Calculated properties

In experiments on undoped InSe (P63/mmc), the band gap is 1.34 eV (12 K, photoluminescence). When Te incorporated on the In sublattice ($\mathrm{Te_{In}}$) in beta-InSe (on 1 of 16 sublattice sites) is calculated with HSE06+D3(BJ), the calculated widest DOS gap near the Fermi level E$_F$ is 1.000 eV, the calculated electronic gap between occupied and empty levels is 1.000 eV, the M$_{tot}$ per cell is 1 μB and the largest atomic spin magnetic moment is 0.342 μB.

We ran r2SCAN+D3(BJ) on monoclinic CuRbCl$_3$ (C2/c) and found that its largest atomic spin magnetic moment is 0.578 μB.

When Ba incorporated on the Rb sublattice ($\mathrm{Ba_{Rb}}$) (next to 3 Bi and 6 K) in hexagonal Rb$_2$K$_4$SbBi (P$\bar{6}$m2) (on 1 of 6 sublattice sites) is calculated with LDA (remark: doubtful: the moment doesn't fit the electron count, so bands are partly filled on this k-mesh), the M$_{tot}$ per cell is 0.705 μB and the largest atomic spin magnetic moment is 0.025 μB.

We ran r2SCAN+D3(BJ) on a neutral H vacancy in HgC4N2H4Br2 (C2/m) (26-atom cell) and found that its calculated widest DOS gap near the Fermi level E$_F$ is 1.728 eV and its calculated electronic gap between occupied and empty levels is 1.728 eV.

When a (100)-oriented orthorhombic TiWO$_4$ surface (P2$_1$2$_1$2) (9.3 Å thick film) is calculated with HSE06, the calculated energy gap is 0.92 eV.

When a sheet of BiSbSe2Te (R3m) (1 layer) is calculated with r2SCAN+D3(BJ), the average nearest-neighbor distance ⟨d$_{NN}$⟩ is 2.896 angstrom, the separation of the outermost nuclei along the surface normal is 7.218 angstrom and the a-axis lattice constant is 4.155 angstrom.

When a neutral N vacancy ($\mathrm{V_{N}}$) (next to 3 Si) in tetragonal GeSi$_5$N$_8$ (I$\bar{4}$) (28 atoms/cell) is calculated with DD-r2SCANH, the calculated electronic gap between occupied and empty levels is 2.033 eV, the M$_{tot}$ per cell is 1 μB and the largest atomic spin magnetic moment is 0.229 μB.

When Mo incorporated on the Sc sublattice ($\mathrm{Mo_{Sc}}$) (site 1 of 3) in monoclinic HfSc$_5$N$_6$ (C2/m) (on 1 of 15 sublattice sites) is calculated with PBEsol (remark: doubtful), the energy of substitution is 3.24 eV.

When Pd7Au5 (C2/m) is calculated with PBEsol, the V/N is 15.6 Å³/atom.

When the (11-20) surface of Ni3Cu (R-3m) (4.9 Å film) is calculated with HSE06, the magnetization M is 0.74 μB/atom.

When monoclinic OsRuTe$_2$Se$_2$ (C2) is calculated with TPSS (remark: doubtful: it includes the strain energy of another functional's geometry), the enthalpy of formation is -0.14 eV per atom.

When hexagonal Ta$_2$Hf$_3$Ge$_3$ (P6$_3$/mcm) is calculated with r2SCAN, the a-axis lattice constant is 7.850 angstrom and the c lattice constant is 5.395 angstrom.

When orthorhombic PdNi$_5$Si$_3$ (Amm2) is calculated with PBEsol (remark: doubtful: the cell and its end members may not have kept one structure), the energy relative to the composition-weighted average of Pd$_2$Si and Ni$_2$Si in their P$\bar{6}$2m forms is 47.87 meV per atom.

When a slab model of the (001) surface of BiLaO$_4$ (film thickness ~10 Å, plane indexed on the ordered lattice, S replacing the outermost O atoms) is calculated with PBEsol, the CBM depth below vacuum is 5.58 eV.

We ran r2SCAN on a neutral Ga vacancy ($\mathrm{V_{Ga}}$) (next to 3 As, 1 Ga, 1 In and 1 Sb) in monoclinic Ga$_3$InAsSb$_3$ (Cm) (32 atoms/cell) and found that its electronic density of states near the Fermi level (within about 0.4 eV) is 0.359 states/eV per atom.

We ran PBEsol on a (110)-oriented orthorhombic CdZn$_2$S$_3$ surface (Cmc2$_1$) (17.5 Å thick film) and found that its E$_{vac}$ − E$_{VBM}$ is 5.99 eV.

When trigonal InPd$_6$La$_2$ (P$\bar{3}$m1) is calculated with PET-MAD-S 1.6 (machine-learned potential), the B$_0$ is 99 GPa.

We ran PET-MAD-S 1.6 (machine-learned potential) on ScNbGe (I4/mmm) and found that its enthalpy of formation is -0.73 eV per atom.

When Cr incorporated on the Si sublattice ($\mathrm{Cr_{Si}}$) (9-fold site) in orthorhombic Nb$_5$Si$_3$ (Fmmm) (on 1 of 12 sublattice sites) is calculated with r2SCAN, the energy of substitution is 3.71 eV.

We ran r2SCAN+SOC on a neutral Y vacancy in La3YIn4 (P4/mmm) (32-atom cell) and found that its electronic density of states near the Fermi level (within about 0.4 eV) is 0.734 states/eV per atom.

When the neutral C interstitial ($\mathrm{C_{i}}$) in tetragonal Sn$_2$Ag (I4/mmm) (27 atoms/cell) is calculated with r2SCAN, the largest displacement magnitude among host-lattice atoms is 0.283 angstrom.

We ran r2SCAN on In substituting for Au (site 1 of 2) in AuCuSn2 (P-1) (1 in 6) and found that its electronic density of states near the Fermi level (within about 0.4 eV) is 0.350 states/eV per atom.

When a (110)-oriented monoclinic AlAuS$_2$ surface (P2/c) (9.4 Å thick film) is calculated with HISS, the calculated energy gap is 2.02 eV.

We ran HSE06 on LiGaSi (F-43m) and found that its calculated energy gap is 0.59 eV.

When a (010)-oriented orthorhombic Zn$_2$MgS$_3$ surface (Imm2) (11.6 Å thick film) is calculated with HSE06, the γ$_{surf}$ is 0.46 J/m².

In the lab, undoped Zn0.5Mg0.5Ga2O4 (alloy, spinel, Fd-3m) shows a band gap of 4.75 eV (single crystal). When a neutral Ga-on-Mg antisite in MgZnGa4O8 (R3m) (56-atom cell) is calculated with PBEsol, the calculated widest DOS gap near the Fermi level E$_F$ is 2.044 eV and the calculated electronic gap between occupied and empty levels is 0.000 eV.

We ran PBEsol on Te incorporated on the Cl sublattice ($\mathrm{Te_{Cl}}$) in orthorhombic Ba$_3$SiCl$_2$ (Immm) (on 1 of 10 sublattice sites) (remark: doubtful: it relaxed to a cell whose proportions differ from the given one's by over 8%) and found that its energy of substitution is 1.06 eV.

When a (100)-oriented monoclinic Al$_2$GaN$_3$ surface (C2/m) (12.3 Å thick film) is calculated with r2SCAN, the CBM depth below vacuum is 2.37 eV.

We ran PBEsol on a neutral native O interstitial ($\mathrm{O_{i}}$) in orthorhombic Zr$_4$CO (Pnc2) (24 atoms/cell) and found that its electronic density of states near the Fermi level (within about 0.4 eV) is 0.656 states/eV per atom.

We ran r2SCAN on Si incorporated on the Ge sublattice ($\mathrm{Si_{Ge}}$) in monoclinic Mg$_2$Ge$_2$PAs$_3$ (C2) (on 1 of 8 sublattice sites) and found that its calculated widest DOS gap near the Fermi level E$_F$ is 1.537 eV and its calculated electronic gap between occupied and empty levels is 1.537 eV.

When the (101) surface of Fe5Co3Pt2 (P4/mmm) (10.8 Å film) is calculated with HSE06 (remark: doubtful: it includes the strain energy of another functional's geometry), the γ$_{surf}$ is 2.32 J/m².

In the lab, bulk ZnCN2 (I-42d) shows a band gap of 4.32 eV (indirect gap). When a (110)-oriented tetragonal ZnCN$_2$ surface (I$\bar{4}$2d) (9.3 Å thick film) is calculated with r2SCAN, the calculated energy gap is 3.60 eV.